Calculated properties

LDA run on Cr3Nb2Ta2 (P3m1) (remark: doubtful: it includes the strain energy of another functional's geometry) finished: mixing enthalpy with respect to P6/mmm Ta4Cr3 and P6/mmm Nb4Cr3 = -0.101 meV atom⁻¹
PET-OMat-S (machine-learned potential) run on Ga3BNAs3 (Cm) finished: bulk elastic modulus = 73 GPa
HISS run on Al2Cu4Ag, slab model of the (100) surface, about 8 Å thick (on the ordered crystal's own axes), with Rh for the outermost Ag finished: DOS within ~0.2 eV of E_F = 0.299 states/eV per atom
PBEsol run on Al3PdCo2Zr3 (P31m), neutral palladium-on-aluminum antisite defect (Pd_Al), 27-atom cell, from the pure elements finished: energy of formation = 0.49 eV
PBEsol+DMFT run on SrMnCr2O8 (P-3) (remark: not the ground state) finished: largest long-lived d-shell local moment in the paramagnetic state = 4.640 Bohr magnetons, highest instantaneous on-site magnetic moment of the d electrons = 4.681 Bohr magnetons
r2SCAN run on BiSn3LiTe5 (R3m), (11-20)-oriented surface, 8.8 Å film finished: ionization potential (IP) = 4.70 eV
r2SCAN+D3(BJ) run on Bi3AsS3 (P21/m), (010) surface, 4.1 Å film finished: surface energy σ = 0.34 J/m2
HISS run on AuZr2C (Cmcm), (100)-oriented surface, 4.9 Å film finished: calculated band gap = 0.00 eV
HSE06+D3(BJ) run on Zr2Hf2S5Se3 (P3m1), arsenic on the sulfur site (As_S) (site 5 of 5), 1 in 15 (remark: doubtful) finished: total magnetization of the cell = 0.500 Bohr magnetons, max. atomic spin moment m_s = 0.133 Bohr magnetons
B3PW91 run on Rb3TeF (Pm-3m) finished: Voigt–Reuss–Hill shear modulus = 11.56 GPa, E_VRH = 28.52 GPa, elastic stiffness constant C11 = 35.94 GPa, elastic stiffness constant C12 = 8.78 GPa, elastic stiffness constant C44 = 10.38 GPa, polycrystalline Poisson's ratio ν (Hill average) = 0.233
r2SCAN+rVV10 run on Al2Ni2Se5 (P-3m1), free-standing 2D crystal, 1 layer (remark: not the ground state; doubtful) finished: workfunction = 3.91 eV
PBEsol run on BiAuSr (F-43m), (110)-oriented surface, 7.5 Å film finished: calculated direct gap E_g,dir = 0.375 eV
r2SCAN+D3(BJ)+SOC run on Fr3As (P63/mmc), (0001)-oriented surface, 11.3 Å film (remark: doubtful: it includes the strain energy of another functional's geometry) finished: surface energy σ = 0.21 J/m2
r2SCAN run on Co6MgP4 (P-6m2), chlorine on the phosphorus site (Cl_P) (9-fold site), 1 in 12 finished: DOS within ~0.4 eV of E_F = 0.610 states/eV per atom
LDA run on SnZr2HfSe8 (P-3m1) finished: calculated largest spacing between adjacent energy levels near the Fermi level = 0.280 eV, calculated E_LUMO − E_HOMO = 0.280 eV
PBEsol+D3 run on In3P2As (C2), (100) surface, 6.3 Å film finished: electron affinity = 4.45 eV
PBEsol run on BiLaO4 (C2/c) finished: Voigt–Reuss–Hill shear modulus = 52.83 GPa, E_VRH = 138.1 GPa, polycrystalline Poisson's ratio ν (Hill average) = 0.307, speed of sound (longitudinal, polycrystalline) = 4.939 km s⁻¹, transverse acoustic velocity v_T in polycrystalline form = 2.606 km s⁻¹
r2SCAN run on Hf2Si (I4/mcm) finished: cell length a = 6.559 Å, unit cell dimension c = 5.169 Å; vs experiment: a = 6.553, c = 5.186 Å (polycrystal, X-ray powder diffraction)
r2SCAN run on IrRuMnNb (F-43m), neutral niobium-on-ruthenium antisite defect (Nb_Ru), 32-atom cell finished: avg. 1NN radial relaxation around the defect (+ outward, − inward) = 0.030 Å, maximum host-atom displacement = 0.059 Å
HSE06 run on CuC4N2H4Cl2, free-standing 2D crystal finished: electron affinity = 3.80 eV
r2SCAN run on Sr4PoS3 (Pm-3m) finished: ΔE_f = -2.18 eV/atom
r2SCAN run on CrTa3 (P4/mmm) finished: bulk elastic modulus = 210 GPa
r2SCAN run on MgPt9Al2 (P4/mmm), neutral Pt vacancy (site 1 of 4), 48-atom cell, from the pure elements finished: energy of formation = 1.90 eV
HISS run on MgSiO3 post-perovskite (Cmcm), Cr substituting for Si, 1 in 12 finished: calculated largest spacing between adjacent energy levels near the Fermi level = 3.410 eV, calculated E_LUMO − E_HOMO = 3.410 eV, total magnetization of the cell = 2 Bohr magnetons, max. atomic spin moment m_s = 1.792 Bohr magnetons; vs experiment: undoped MgSiO3 (enstatite, Pbca): band gap 8.8 eV (300 K, normal-incidence specular reflectance)